Simulation summary

PBE predicts that KLiO6Ta2 (R3) has a volume of 13 Å³/atom.

PET-OMat-S (machine-learned potential) gives austenitic GaMnNi2 (-0.5% (001) biaxial strain) a volume of 12 Å³/atom.

PET-OMat-S+D3(BJ) (machine-learned potential) predicts that tsumoite (BiTe) (+1.6% (0001) biaxial strain) has an energy relative to the unstrained cell of 2.667 meV/atom and a mean in-plane stress, positive in tension of 0.770 GPa.

LDA predicts that GeO2 (Fm-3m) has a volume of 9 Å³/atom. When GeO2 (P42/mnm) is measured, the volume is 9.22 Å³/atom (diffraction).

PW91 predicts that Mg4Al6O12S (I-43m) (remark: doubtful: it includes the strain energy of another functional's geometry) has a formation energy of -2.9 eV/atom.

HSE06@PBE predicts that defect chalcopyrite HgGa2Se4 (I-4) has a calculated band gap of 1.8 eV. In experiments on it, the band gap is 1.95 eV (300 K, unpolarized, optical absorption).

PBEsol gives Co2Si2TaTi (Pmn21) (uniaxially strained by +1.5% along [001], zero transverse strain) a mean distance to the nearest neighbour of 2.381 Å, a shortest distance from Ti to its first shell of neighbours of 2.590 Å and a longest distance from Ti to its first shell of neighbours of 2.873 Å.

r2SCAN predicts that BaTe3Zr (Pnma) has a bulk modulus of 35 GPa.